First-principles data

Ga6PAs5 (space group P3m1) by PET-MAD-S 1.6+D3(BJ) (machine-learned potential) -> compression modulus 69 GPa
LuBa2O3F (space group P4/nmm) by PBEsol -> elastic constant C13 60.48 GPa, elastic constant C33 147.8 GPa, elastic constant C44 30.95 GPa, isotropic Poisson ratio (VRH) 0.307, longitudinal wave speed c_L in a polycrystal 4.495 km/s, polycrystalline shear wave velocity 2.370 km/s
BTeF (space group P3m1) by PET-MAD-S 1.6+D3(BJ) (machine-learned potential) -> enthalpy of formation -1.15 eV per atom
SnSr4GeO8 (space group C2/m) by SG4 -> computed lowest direct band-gap energy E_dir 2.822 eV
NbCoGa2 (space group P4/mmm), -1% uniaxial strain along [100] by SCAN+rVV10 -> DOS within ~0.2 eV of E_F 0.380 states/eV per atom, mean magnitude of the group velocity on the Fermi surface 5.100 10⁵ m/s, spin polarization around the Fermi energy -4.56 %, largest local spin magnetic moment μ_spin 0.874 μB
Gd3ScN (space group Pm-3m) by MACE-MPA-0 (machine-learned potential) (remark: without LO-TO splitting) -> highest phonon wavenumber at q = 0 (without LO–TO splitting) 239 cm-1
Ga4B2As3Sb3 (space group P3m1), +1% biaxial strain in the (0001) plane by PBEsol+D3(BJ) -> energy relative to the unstrained structure 1.645 meV atom⁻¹, mean biaxial stress (tension positive) 1.313 GPa
Sn2SrAs2 (space group C2/m) by r2SCAN50 -> mean atomic volume 27.5 A^3/atom; vs measured: Sn2SrAs2 (R3m): volume 27.27 Å³/atom (diffraction)
ordered Mg0.5Hg0.5Te (space group I-42d), 1 GPa by DD-RSH-CAM -> computed lowest direct band-gap energy E_dir 1.839 eV
rocksalt lead(II) selenide (space group Fm-3m), under +1.8% shear between [001] and [110] by MN12-SX -> computed lowest direct band-gap energy E_dir 1.123 eV; vs measured: unstrained PbSe (rocksalt, Fm-3m): smallest direct gap 0.29 eV (300 K, direct)
ordered Zn0.25Cd0.75At2 (space group P-3m1) by rVV10 -> effective mass of electrons 0.09 m₀
Sn2CdZnP3As (space group P1) by DD-r2SCANH -> computed bandgap 1.19 eV
RbTlHgS2 (space group P2/c) by r2SCAN -> avg. distance from Rb to its 8 NNs 3.633 Å
ZnLi2SiS4 (space group I-4) by r2SCAN -> enthalpy of formation -1.19 eV per atom
ordered Mg0.75Cd0.25Te (space group P-4m2) by HSE06 -> unit-cell parameter a 4.596 Å, lattice parameter c 12.93 Å, mass density 4.229 g/cm³, mean nearest-neighbour distance 2.804 Å
potassium hexaiodotellurate(IV) (space group Fm-3m) by AM05 (remark: without LO-TO splitting) -> highest phonon wavenumber at q = 0 (without LO–TO splitting) 168 cm-1
BiZnI (space group Cmcm) by revM11 (remark: doubtful) -> computed bandgap 5.00 eV
Ga2AlBP4 (space group P3m1) by HSE06 -> mean atomic volume 18.2 A^3/atom
TiHfAl4O10 (space group Amm2) by PBE0-1/3 -> wavenumber of the lowest-lying optical phonon at the Brillouin zone centre (negative if imaginary) 93.26 cm-1
rock-salt BaO (space group Fm-3m), +0.5% biaxial strain in the (001) plane by r2SCAN (remark: doubtful: two programs disagree under PBEsol; without LO-TO splitting) -> highest phonon wavenumber at q = 0 (without LO–TO splitting) 117 cm-1; vs measured: unstrained BaO (Fm-3m): highest zone-centre phonon 146 cm⁻¹ (infrared TO mode)
YScCSe (space group P-6m2) by HSE06 -> elastic constant C44 78.63 GPa, isotropic Poisson ratio (VRH) 0.223, longitudinal wave speed c_L in a polycrystal 6.499 km/s, polycrystalline shear wave velocity 3.879 km/s, Debye temperature from elastic constants 485.9 K
Zn4HgCdSe2Te4 (space group C2) by GLLB-SC -> effective mass of electrons 0.07 m₀
Au3CuAg4P4 (space group I-42m) by PBEsol+D3 (remark: doubtful: it includes the strain energy of another functional's geometry) -> enthalpy of formation 0.19 eV per atom
SnAl2Ru3 (space group P-3m1) by HSE06 -> enthalpy of formation -0.66 eV per atom
Sc2SeSCl2 (space group Pmm2) by HSE06+D3 -> mass density 3.070 g/cm³, mean nearest-neighbour distance 2.535 Å, avg. distance from S to its 4 NNs 2.608 Å, avg. distance from Se to its 4 NNs 2.652 Å
In2BiCsBr6 (space group R3) by WC -> effective mass of electrons 1.07 m₀
K3AlP2 (space group Ibam) by r2SCAN+SOC -> computed lowest direct band-gap energy E_dir 1.274 eV
Al3AgNi2 (space group P4/mmm) by PET-OMat-S (machine-learned potential) -> enthalpy of formation -0.45 eV per atom
RuNaO3 (space group P21/m) by optPBE-vdW -> enthalpy of formation -1.40 eV per atom
HfSe2 (space group R-3m) by LMBJ -> computed lowest direct band-gap energy E_dir 2.099 eV; vs measured: HfSe2 (1T, P-3m1): smallest direct gap 2.02 eV (reflectivity)
Ca2LaC2 (space group R-3m), on the lattice of Ca2LaN2 by rVV10 -> DOS within ~0.2 eV of E_F 1.523 states/eV per atom
AlBiSe3 (space group R3m) by r2SCAN+rVV10 -> mean atomic volume 25.0 A^3/atom